orthorhombic Pr5Ni6In11 (Cmmm) was studied in PBE, where its volume equals 21.9 Å³ per atom. In the lab, it shows a volume of 21.25 Å³/atom (diffraction).

Within PET-MAD-S 1.6 (machine-learned potential), CuAu-ordered In0.5Ga0.5Sb (P-4m2) is found to have a volume of 31.9 Å³ per atom.

wurtzite CdSe (P63mc) (+0.5% uniaxial strain along [0001]) was studied in PBEsol+D3(BJ), where its volume equals 27.1 Å³ per atom. In experiments on unstrained CdSe (P63mc), the volume is 28.05 Å³/atom (diffraction).

Within PBEsol, BaPbZr2O6 (Amm2) (at 6 GPa) is found to have a volume of 14.0 Å³ per atom.